DFT results

r²SCAN+rVV10 run on C13H20ClN3O2 in P-1, triclinic finished: cell volume per atom = 8.7 Å^3/atom
r²SCAN run on Yb5Ag3 in I4/mcm finished: cell volume per atom = 27.2 Å^3/atom; vs experiment: volume = 29.33 Å³/atom (diffraction)
r²SCAN run on CaNiCuP2 in I-4m2, tetragonal finished: cell volume per atom = 14.6 Å^3/atom
r²SCAN run on BaMgGa2Al in I-4m2, tetragonal finished: cell volume per atom = 23.9 Å^3/atom